formula  symmetry  case  functional  remark  result  experiment
O  P42/mnm  at 4.5 GPa  HSE06+D3  doubtful: two programs disagree under rVV10  a-axis lattice constant 4.095 Å; average nearest-neighbor distance ⟨dNN⟩ 1.206 Å; minimum distance from O to its nearest neighbors 1.206 Å; distance from oxygen to the furthest atom in its first coordination sphere 1.206 Å; ΔV/V -30.26 %  -
ZrS3  P21/m  -  r2SCAN+D3(BJ)  -  a-axis lattice constant 5.134 Å; unit-cell parameter b 3.633 Å; lattice parameter c 8.984 Å; theoretical density 3.744 g/cm^3; average nearest-neighbor distance ⟨dNN⟩ 2.332 Å; lattice parameter β (conventional cell) 97.27 °  a = 5.134, b = 3.636, c = 9.003 Å (powder XRD, on the paper's own axes), density 3.66 g/cm³ (monoclinic, 298 K)
YBS₃  C2/m  under biaxial strain of +2.25% in the (001) plane  hybrid DFT (HSE06)  -  a-axis lattice constant 10.97 Å; unit-cell parameter b 8.229 Å; lattice parameter c 4.105 Å; theoretical density 3.516 g/cm^3; average nearest-neighbor distance ⟨dNN⟩ 2.095 Å; minimum distance from Y to its nearest neighbors 2.780 Å  -
HfPdGa  P-6m2  -  DFT (r2SCAN)  -  a-axis lattice constant 4.410 Å; lattice parameter c 3.005 Å; theoretical density 11.64 g/cm^3; average nearest-neighbor distance ⟨dNN⟩ 2.683 Å  -
TiTaNi  Fmmm  -  DFT (r2SCAN)  -  a-axis lattice constant 4.869 Å; unit-cell parameter b 8.396 Å; lattice parameter c 8.817 Å; theoretical density 10.60 g/cm^3; average nearest-neighbor distance ⟨dNN⟩ 2.541 Å  -
InGa2Al  R-3m  -  DFT (r2SCAN)  -  a-axis lattice constant 3.087 Å; lattice parameter c 28.59 Å; theoretical density 5.939 g/cm^3; average nearest-neighbor distance ⟨dNN⟩ 2.858 Å  -
CuAuSn  I4/mmm  uniaxially strained by +4.5% along [110]  DFT (r2SCAN)  -  a-axis lattice constant 4.192 Å; lattice parameter c 12.57 Å; theoretical density 11.42 g/cm^3; average nearest-neighbor distance ⟨dNN⟩ 2.683 Å; minimum distance from Au to its nearest neighbors 2.654 Å; distance from gold to the furthest atom in its first coordination sphere 3.058 Å  -
CoInSi  P2₁/m  -  DFT (r2SCAN)  -  a-axis lattice constant 4.626 Å; unit-cell parameter b 3.952 Å; lattice parameter c 5.288 Å; theoretical density 7.273 g/cm^3; average nearest-neighbor distance ⟨dNN⟩ 2.395 Å; lattice parameter β (conventional cell) 107.6 °  -
stannite-type Cu₂HgSnTe₄  -  -  DFT (r2SCAN)  -  a-axis lattice constant 6.259 Å; lattice parameter c 12.36 Å; theoretical density 6.561 g/cm^3; average nearest-neighbor distance ⟨dNN⟩ 2.643 Å; average distance from Te to its 4 nearest neighbors 2.705 Å  a = 6.191 Å (tetragonal), density 6.76 g/cm³ (stannite, 300 K, X-ray)
AuSnSb  P3m1  -  DFT-PBEsol  -  a-axis lattice constant 4.111 Å; lattice parameter c 4.996 Å; theoretical density 9.933 g/cm^3; average nearest-neighbor distance ⟨dNN⟩ 2.772 Å  -
ordered Ta₀.₈Nb₀.₂W  P4/mmm  -  DFT (r2SCAN)  -  a-axis lattice constant 3.226 Å; lattice parameter c 16.13 Å; theoretical density 17.18 g/cm^3; average nearest-neighbor distance ⟨dNN⟩ 2.793 Å  -
KSnS₃  P-1  under biaxial strain of -1.5% in the (001) plane  DFT (r2SCAN)  -  a-axis lattice constant 6.540 Å; unit-cell parameter b 6.598 Å; lattice parameter c 7.782 Å; theoretical density 3.063 g/cm^3; average nearest-neighbor distance ⟨dNN⟩ 2.521 Å; minimum distance from S to its nearest neighbors 2.094 Å  -